Computed values

DFT-HSE06 predicts that NaCu₃O₂ (P2) has a volume of 14.6 Å³ per atom.
DFT (LDA) gives BaSrCaWO₆ (F-43m) a volume of 13.9 Å³ per atom.
DFT-r2SCAN gives Sr₂BiNbO₆ (R-3) a volume of 14.8 Å³ per atom.
DFT-PBEsol gives Ca₂MgAsSb (Cmc2₁) a volume of 27.1 Å³ per atom.
MACE-MPA-0 (machine-learned potential) gives BaCa₂LaNi (P4/mmm) a volume of 37.1 Å³ per atom.
GFN1-xTB (tight binding) gives 3R-niobium(IV) selenide (remark: doubtful: it relaxed to a cell whose proportions differ from the given one's by over 8%) a volume of 17.6 Å³ per atom. In the lab, NbSe2 (R3m) shows a volume of 21.62 Å³/atom (diffraction).
DFT-r2SCAN predicts that Ba₂CoPdN (P4/mmm) has a volume of 22.9 Å³ per atom.
vdW-DF-C09 gives ordered In₀.₅Ga₀.₅P₀.₅As₀.₅ (Pmm2) (-1.2% uniaxial strain along [001]) a volume of 24.5 Å³ per atom.
DFT-r2SCAN gives BaSrPb₂Sb₂O (Imm2) a volume of 30.8 Å³ per atom.
DFT-PBEsol gives L12 TiPd3 (Pm-3m) a volume of 14.5 Å³ per atom. In the lab, TiPd3 (Pm-3m) shows a volume of 13.94 Å³/atom (diffraction).
DFT-r2SCAN predicts that CoPtCu (P4/nmm) has a volume of 12.7 Å³ per atom.
DFT-PBEsol gives B1 barium monotelluride (at 2 GPa) a volume of 39.8 Å³ per atom. In the lab, BaTe (Fm-3m) at ambient pressure shows a volume of 42.62 Å³/atom (diffraction).
PET-OMAD-S (machine-learned potential) predicts that Ti₃Pt (Pm-3n) (+2% biaxial strain in the (111) plane) has a volume of 15.8 Å³ per atom. Experiment gives unstrained Ti3Pt (Pm-3n) a volume of 15.91 Å³/atom (diffraction).
DFT-PBEsol predicts that PdPt₃Ag₄ (C222) has a volume of 15.7 Å³ per atom.
DFT (LDA) predicts that ordered Zr₁.₅Hf₀.₅Cu (P4/mmm) has a volume of 17.9 Å³ per atom.
DFT-PBEsol predicts that 4H hexagonal metallic silver (+1.2% uniaxial strain along [11-20]) has a volume of 16.7 Å³ per atom. When unstrained Ag (P63/mmc) is measured, the volume is 18.04 Å³/atom (diffraction).
r2SCANh predicts that zincblende boron monophosphide (F-43m) (-3.6% uniaxial strain along [001]) has a volume of 11.3 Å³ per atom. In the lab, unstrained BP (F-43m) shows a volume of 11.77 Å³/atom (diffraction).
MACE-MPA-0 (machine-learned potential) predicts that magnesium boronitride (Mg₃BN₃) (P4/mmm) (+1.6% biaxial strain in the (001) plane) has a volume of 11.2 Å³ per atom. As measured, unstrained Mg3BN3 (P63/mmc) has a volume of 12.46 Å³/atom (diffraction).
DFT-r2SCAN gives Zr₃Ni (P4/mmm) a volume of 19.6 Å³ per atom.
DFT-r2SCAN gives AlB₃N₄ (P-4m2) (-1.5% uniaxial strain along [110]) a volume of 6.9 Å³ per atom.
r2SCAN+rVV10 predicts that TlPbFCl₂ (P2₁/m) has a volume of 25.7 Å³ per atom.
vdW-DF-cx predicts that YZrIr₂Al (I-4m2) (+1.2% uniaxial strain along [001]) has a volume of 19.6 Å³ per atom.
DFT-PBEsol predicts that chalcopyrite CGSe (-0.5% biaxial strain in the (100) plane) has a volume of 21.4 Å³ per atom. Measurements on unstrained CuGaSe2 (I-42d) find a volume of 21.76 Å³/atom (293 K, diffraction).
HSE06+D3(BJ) predicts that Sb₂Se₂Te (R3m) has a volume of 26.8 Å³ per atom. Experiment gives it a volume of 28.79 Å³/atom (diffraction).